Computed values

[DFT (PBE)] monoclinic ordered Hf0.5Ti0.5TaSi4 (space group Pm), (001) in-plane biaxial strain of -1.2%: volume = 15.0 Å³/atom
[MACE-MPA-0 (machine-learned potential)] trigonal Ta2NbC3 (space group P-3m1): lowest optical phonon at the zone centre (negative if imaginary) = 89.77 cm⁻¹
[PET-MAD-S 1.6 (machine-learned potential)] Zn4SSe2Te (space group Pm): shear modulus (Hill average) = 28.13 GPa, Young's modulus (Hill average) = 72.85 GPa
[DFT (PBEsol)] tetragonal Ga3P2As (space group I-4m2), in the unit cell of In3P2As: bulk modulus = 21 GPa
[r2SCAN meta-GGA] rutile (titania), (100) in-plane biaxial strain of +1.5% (remark: without LO-TO splitting): top optical phonon = 799 cm-1; vs experiment: unstrained TiO2 (rutile, P42/mnm): highest zone-centre phonon = 826 cm⁻¹ (Raman)
[PW91] TiVGe2 (space group Cmmm), on the lattice of TiNbGe2: computed band gap = 0.00 eV
[PBE+D3(BJ)] orthorhombic AsTaF8 (space group Cmmm), pressurized to 2 GPa: volume = 13.7 Å³/atom
[PBE+U] tetragonal Ga12InCo4Eu7 (space group P4/m): volume = 22.0 Å³/atom
[rev-vdW-DF2] GeSb2Se4, free-standing 2D crystal, -2% in-plane uniaxial strain perpendicular to the shortest lattice vector (remark: doubtful): electron affinity = 4.88 eV
[DFT-LDA] cubic HgNi3C (space group Pm-3m): density of states within about 0.2 eV of the Fermi level = 0.744 states/eV per atom
[DFT (PBE)] NaLiTa2O6 (space group R32), +3% uniaxial strain along [1-100]: volume = 11.8 Å³/atom
[PET-OMat-S (machine-learned potential)] monoclinic gallium niobate (space group C2/m), (010) in-plane biaxial strain of -0.75%: energy relative to the unstrained cell = 1.224 meV/atom, mean in-plane stress, positive in tension = -2.023 GPa
[DFT (PBEsol)] Cu2PbO2 (space group C2/c), +2.25% shear strain between [001] and [010]: energy relative to the unstrained cell = 0.492 meV/atom, shear stress = 0.469 GPa
[DFT-LDA] 2H-tungsten diselenide (space group P6_3/mmc), (0001) in-plane biaxial strain of -0.5% (remark: without LO-TO splitting): top optical phonon = 311 cm-1; vs experiment: unstrained WSe2 (P63/mmc): highest zone-centre phonon = 310 cm⁻¹ (resonant Raman scattering)
[r2SCAN meta-GGA] cubic PbZrSrBaO6 (space group F-43m): energy of formation = -2.77 eV/atom
[DFT (PBEsol)] orthorhombic Co2Pt2Fe3Mn (space group Pmmm): density of states within about 0.2 eV of the Fermi level = 0.950 states/eV per atom, spin polarisation near the Fermi level = -21.96 %, largest spin moment on one atom = 2.985 μB